Simulation summary

formula	space group	case	theory	remark	result	observed
TlRb2CsCl6	No. 146	-	DFT (PBEsol)	-	CBM effective mass 1.01 m0	-
Au2CsF3	No. 71	on the lattice of CsAg2F3	DFT (PBEsol)	-	theoretical energy band gap 0.0 eV	-
CdCuOS	P4/nmm	-1.5% biaxial strain in the (100) plane	hybrid DFT (HSE06)	-	theoretical energy band gap 0.0 eV	-
C15 Cr2Zr	-	-	DFT (r2SCAN)	-	incompressibility 192 GPa	bulk modulus = 162 GPa (C15)
Zn2MgSrH7F	No. 38	-	hybrid DFT (HSE06)	-	volume per atom 11 Å³/atom	-
ordered Mg0.4Cd0.6Te	No. 119	+2.4% uniaxial strain along [100]	DFT (r2SCAN)	-	frequency of the lowest Γ-point optical mode (negative values denote imaginary frequencies) 30.83 cm-1; mean electronic dielectric constant ε_∞ 6.337; mean long-wavelength refractive index 2.517	-
Ag2MgSiTe4	No. 121	-3% biaxial strain in the (100) plane, other dimensions held	DFT (r2SCAN)	-	frequency of the lowest Γ-point optical mode (negative values denote imaginary frequencies) 18.70 cm-1	-
VLaO4	No. 50	-	DFT (r2SCAN)	doubtful: differences from other cells or methods may come from unequal k-meshes, smearings or other settings	average linear thermal expansion coefficient at 300 K 7.135 ×10⁻⁶ K⁻¹; Grüneisen constant γ at 300 K 1.189	VLaO4 (P21/c): linear thermal expansion coefficient = 9.74 10⁻⁶/K (303 to 1173 K, high-temperature powder XRD)
AuCs2Br	No. 123	-	hybrid DFT (HSE06)	-	calculated density 5.373 g/cc; mean nearest-neighbour distance 3.778 Å; lattice parameter a 4.364 Å; unit cell dimension c 8.807 Å; mean Br-site bond distance (CN = 8) 3.766 Å	-
Ti2Ge	No. 139	-	DFT (PBEsol)	-	ΔH_f -0.6 eV atom⁻¹	-
CrWN	No. 129	-	LDA (VWN)	-	density of electronic states g(E) within roughly 0.2 eV on either side of the Fermi level 0.523 states/eV per atom	-
In2S2Te	No. 109	-	WC	-	volume per atom 31 Å³/atom	-
CrCo3Ni	Cm	-	MEAM (force field)	-	shear modulus (VRH average) 66.22 GPa; Hill Young's modulus E_H 178.5 GPa; maximum zone-centre phonon frequency ω_max of the modelled cell 289.2 cm-1; energy relative to the composition-weighted average of CrCo4 and CrNi4 in their I4/m forms -6.555 meV per atom; ν_H 0.347; polycrystalline longitudinal sound velocity 5.744 km/s	-
MgHg2PbTe4	No. 82	-	PET-MAD-S 1.6 (machine-learned potential)	-	volume per atom 38 Å³/atom	-
GaZn2Ni6Hf3	No. 71	-	MACE-MPA-0 (machine-learned potential)	without LO-TO splitting	top zone-centre optical mode 195 cm-1	-
Mn2HgCdTe4	No. 156	on the lattice of CdHgZn2Te4	hybrid DFT (HSE06)	-	theoretical energy band gap 1.2 eV	-
AlGaMgSe3Te	No. 1	-	N12	-	CBM effective mass 0.21 m0	-
LaSn3P4	Pm-3m	-	DFT (r2SCAN)	-	volume per atom 24 Å³/atom	-
Mg2Hg3STe4	R3m	-	HSEsol	-	theoretical energy band gap 0.2 eV	-
CsMg4PAs2	P4/mmm	+2% biaxial strain in the (100) plane	DFT (LDA)	-	frequency of the lowest Γ-point optical mode (negative values denote imaginary frequencies) 36.78 cm-1	-
CuLu3O6	No. 2	-	DFT (PBEsol)	-	frequency of the lowest Γ-point optical mode (negative values denote imaginary frequencies) 77.46 cm-1	-
Zn2Rb2OSe2	No. 12	-	DFT (PBEsol)	-	mean electronic dielectric constant ε_∞ 4.916; mean long-wavelength refractive index 2.217	-
SrHOI	No. 186	-	MACE-MPA-0 (machine-learned potential)	without LO-TO splitting	top zone-centre optical mode 3591 cm-1	-
PdFe2	No. 227	-	PET-OMat-S (machine-learned potential)	-	ΔH_f 0.0 eV atom⁻¹	-
K4GaBr5	I4	+2% biaxial strain in the (001) plane	hybrid DFT (HSE06)	-	theoretical min. direct gap 4.430 eV	-
RhAgS2	No. 164	-	DFT (r2SCAN)	without LO-TO splitting	top zone-centre optical mode 308 cm-1	-
Lu2Ac2Te5S	No. 8	-	DFT (PBEsol)	-	volume per atom 31 Å³/atom	-
Ba2C3	Pnnm	-	DFT (r2SCAN)	doubtful	total (electronic + ionic) dielectric constant 14	-
Au2Pd3Sr	No. 65	-	DFT (PBEsol)	-	volume per atom 19 Å³/atom	-
Cu2SnS3	Cc	+1% uniaxial strain along [001], other dimensions held	hybrid DFT (HSE06)	-	theoretical min. direct gap 0.528 eV	-
SrZn4Pd	P-6m2	-	vdW-DF2	-	ΔH_f -0.4 eV atom⁻¹	-
BiY2O2	No. 139	+1.5% uniaxial strain along [100]	AM05	-	density of electronic states g(E) within roughly 0.2 eV on either side of the Fermi level 0.122 states/eV per atom	-